- CaIn2P2 (P6_3/mmc, No. 194): HSE06+D3 cell volume per atom 23.6 A^3/atom; vs experimental value: volume 24.39 Å³/atom (90 K, diffraction)
- Au2BaSe4Sn(010) (I222, No. 23): r2SCAN valence band maximum below the vacuum level 5.87 eV
- FeSi2Tb2 (C2/m, No. 12): r2SCAN (remark: 4f moments left out) maximum on-site magnetic moment 2.42 Bohr magnetons, saturation magnetisation μ_0M_s 0.00 T, absolute DOS spin polarization at EF 0.00 %, energy change from FM to the most stable non-FM ordering -75 meV per magnetic atom
- AlCa2LiMg2N4 (P-1, No. 2): DD-r2SCANH bandgap difference (lowest direct − fundamental, DD-r2SCANH) 0.00 eV
- Al2H6B3C3P5O20 (P2_1, No. 4): HSEsol net magnetic moment μ 0.00 μB per atom
- Mg2CdZn2Te5 (I-4m2): r2SCAN+rVV10 net magnetic moment μ 0.00 μB per atom
- Eu4MgC3P2 (I-4m2): r2SCAN (remark: the magnetic order is undecided) maximum on-site magnetic moment 6.82 Bohr magnetons, saturation magnetisation μ_0M_s 1.59 T, absolute DOS spin polarization at EF 100 %, energy change from FM to the most stable non-FM ordering 2 meV per magnetic atom
- Cu16O32TaY7 (P1, No. 1): r2SCAN+U modulus of elasticity in shear 64 GPa, Young's modulus E 168 GPa
- CdI4InLi (Pnma, No. 62): derived from HSE06, and from the study of doping limits (r2SCAN, against HSE06's band edges) doping-limit window width 0.44 eV
- K2Sb4O11 (C2/m): r2SCAN cell volume per atom 15.6 A^3/atom
- YHf2WRe5 (Cmcm), (401) surface: r2SCAN surface energy σ 2.96 J m-2
- K6Hf12N17 (P2/m): r2SCAN K0 136 GPa
- F6GeTi (P2_13, No. 198): r2SCAN K0 7 GPa
- inverse spinel Mg2O4Ti (Imma, No. 74): HSE06 formation enthalpy -2.99 eV/atom; vs experimental value: Mg2O4Ti (Fd-3m): formation enthalpy -2164 kJ/mol (298 K)
- stannite Cu2SiTe4Zn (I-42m, No. 121): PBEsol, with faces that a learned potential relaxed and DFT didn't E_form of a 5 nm particle from MLFF-relaxed slabs not re-relaxed in DFT -0.025 eV/atom
- LiMg5Nb5O21S (P1, No. 1): r2SCANh mass per unit volume 3.87 g/cm^3, energy relative to the most stable decomposition products 82 meV atom⁻¹
- 3R-MoS2 (R3m): r2SCAN r2SCAN electronic dielectric constant 11.91; vs experimental value: MoS2 (P63/mmc): electronic permittivity 6.2 (single crystal, along c, oscillator fit to polarized infrared reflectance)
- Cu3Se4V(011) (Pmn2_1, No. 31): r2SCAN (remark: may be polar) surface energy σ 0.35 J m-2
- AlAuSe2 (C2, No. 5): r2SCAN net magnetic moment μ 0.00 μB per atom
- MgO6Si2Sr (C2/c, No. 15): HSE06 theoretical smallest direct band-gap energy Eg,dir 6.87 eV
- InKSe (Cmcm, No. 63), neutral V_Se: r2SCAN+rVV10 net magnetic moment of the vacancy supercell relative to the pristine supercell 0.00 Bohr magnetons
- BaO5Si2 (P2_1/c, No. 14): HSE06 theoretical smallest direct band-gap energy Eg,dir 6.56 eV
- AsIn3Se3(310) (Cm, No. 8): r2SCAN+rVV10 surface energy σ 0.58 J m-2
- AlGaO4Zn (Imma, No. 74), H_i: r2SCAN binding energy for single-H insertion -2.79 eV, relaxation volume of one H interstitial 2.8 Å3, total magnetic moment of the cell with one extra H atom relative to the pristine cell 1 Bohr magnetons
- C3InK5N6(101) (P1, No. 1): r2SCAN+rVV10 surface energy σ 0.32 J m-2
- AgIn27As27I (R3): HSE06 mass per unit volume 5.53 g/cm^3, energy relative to the most stable decomposition products 24 meV atom⁻¹
- GeAs (C2/m): r2SCANh theoretical band gap Eg 1.61 eV; vs experimental value: GeAs (monoclinic layered, C2/m): band gap 0.8 eV (single crystal, 77 K, scanning tunnelling spectroscopy)
- CClCs3O3 (R-3c, No. 167): HSE06 theoretical band gap Eg 5.11 eV
- β-O3Te: HSE06 theoretical band gap Eg 3.01 eV; vs experimental value: band gap 3.25 eV (VF3-type rhombohedral (phase I, beta-O3Te), powder)
- K4Ta2Se9 (Pc): SCAN net magnetic moment μ 0.00 μB per atom
- CInZr2 MAX phase(10-10): r2SCAN surface energy σ 1.76 J m-2
- B2Mo2W (Pmmn, No. 59): r2SCAN cell volume per atom 11.4 A^3/atom